DFT results

Calculations on AuCrS2 (No. 194) with DFT-HSE06 yield an average volume per atom of 19 Å3/atom. As measured, AuCrS2 (R3m) has a volume of 18.78 Å³/atom (diffraction).
With DFT-r2SCAN, we obtain for MgLiH<sub>3</sub> (R-3) a calculated smallest valence-to-conduction band separation at the same k-point of 4.77 eV.